Task: estimate the PBE+D3(BJ) result for ordered In0.5Al0.5N (No. 156).
Answer: hole eff. mass (directional harmonic avg.) 0.428 mₑ

Task: estimate the AM05 result for ordered Sc0.5Al0.5N (No. 166) (+3% axial strain in the [11-20] direction).
Answer: V/N 10 Å³/atom

Q: What does GLLB-SC give for trigonal selenium (No. 154) (-2.25% [11-20] uniaxial strain, lateral dimensions fixed) (remark: doubtful)?
A: The hole eff. mass (directional harmonic avg.) is 0.378 mₑ.
When unstrained Se (trigonal, P3121) is measured, the hole mass is 1.4 m_e (density-of-states).

Q: What does PBEsol0 give for zinc-blende aluminum arsenide (-0.75% (001) biaxial strain)?
A: The calculated E_gap is 2.7 eV.
Measurements on unstrained AlAs (zinc blende, F-43m) find a band gap of 2.2 eV (300 K).

Task: estimate the DFT (PBE) result for ordered CdSe0.4Te0.6 (No. 119).
Answer: formation energy from the elements -0.5 eV/atom

Task: estimate the optB88-vdW result for fcc copper.
Answer: electronic DOS in a window of about ±0.2 eV centered on the Fermi energy 0.297 states/eV per atom, Fermi-surface average of v_F 11.17 10⁵ m/s, G_VRH 47.34 GPa, modulus of elasticity (Hill average) 127.5 GPa, second-order elastic constant C11 172.1 GPa and second-order elastic constant C12 122.1 GPa
When Cu (Fm-3m) is measured, the shear modulus is 48.3 GPa (293 K, isotropic aggregate), the Young's modulus is 117 GPa (fcc), the C11 is 170.2 GPa (single crystal) and the C12 is 121 GPa (single crystal, 300 K).

Task: estimate the DFT (PBE) result for AgCuSn (No. 139) (+1.2% axial strain in the [110] direction).
Answer: electronic DOS in a window of about ±0.2 eV centered on the Fermi energy 0.324 states/eV per atom, strain-induced change in total energy 0.500 meV/atom and uniaxial stress (tension positive) 0.720 GPa

Q: What does DFT (PBEsol) give for SrTl (No. 221)?
A: The electronic DOS in a window of about ±0.2 eV centered on the Fermi energy is 0.566 states/eV per atom and the Fermi-surface average of v_F is 7.771 10⁵ m/s.

Q: What does DFT (PBEsol) give for Sc2Ti2O7 (No. 12) (+1.5% [100] uniaxial strain, lateral dimensions fixed)?
A: The min. optical phonon freq. at Γ (imag. as negative) is 104.5 cm-1, the mean electronic dielectric constant ε_∞ is 4.668 and the long-wavelength refractive index n_∞ averaged over polarisation directions is 2.161.

Task: estimate the PBE+D3(BJ) result for aluminum chloride (No. 12) (+0.5% axial strain in the [010] direction).
Answer: V/N 22 Å³/atom
In experiments on unstrained AlCl3 (C2/m), the volume is 22.09 Å³/atom (diffraction).

Q: What does DFT-LDA give for VFeS2F2 (Pmm2) (at 8 GPa)?
A: The magnetic moment is 0.0 μ_B/atom.

Q: What does GFN1-xTB (tight binding) give for zinc-blende GaAs (F-43m) (+1% biaxial strain in the (110) plane)?
A: The V/N is 24 Å³/atom.
In the lab, unstrained GaAs (F-43m) shows a volume of 22.59 Å³/atom (diffraction).